{"compound": "Ga1 In2 Sb3", "space_group": "Cm", "method": "MACE-MPA-0 (machine-learned potential)", "atomic volume [Å³ per atom]": 33.9}
{"compound": "Ge1 O4 Sn1", "space_group": "P-3m1", "system": "-2% isotropic strain within the (0001) plane", "method": "HSE06", "computed bandgap [eV]": 3.52}
{"compound": "Ga1 In1 O3", "space_group": "C2/m", "system": "at p = 4 GPa", "method": "MACE-MPA-0 (machine-learned potential)", "atomic volume [Å³ per atom]": 11.6, "lab value": "Ga1 In1 O3 (P63/mmc) at ambient pressure: volume = 11.42 Å³/atom (diffraction)"}
{"compound": "orthorhombic SrSnO3", "space_group": "Pnma", "system": "+2% uniaxial strain along [010]", "method": "MACE-MPA-0 (machine-learned potential)", "strain-induced change in total energy [meV/atom]": 3.087, "uniaxial stress (tension positive) [GPa]": 3.532}